{"formula": "thallium vanadium sulfide (Tl3VS4)", "sg": "#217", "xc": "DFT (r2SCAN)", "V/N [Å3/atom]": 27.3, "observed": "volume 26.41 Å³/atom (diffraction)"}
{"formula": "rock-salt lead monotelluride", "xc": "HSE06, corrected for spin-orbit coupling", "calculated lowest direct bandgap [eV]": 0.22, "observed": "smallest direct gap 0.32 eV (rocksalt, 300 K)"}
{"formula": "Heusler GeMnRh2", "sg": "#225", "xc": "hybrid DFT (HSE06)", "unit-cell parameter a [Å]": 6.040, "observed": "a = 6.04 Å (L2_1 Heusler, X-ray powder diffraction)"}
{"formula": "AuGa2", "sg": "#225", "xc": "HSEsol", "B0 [GPa]": 96}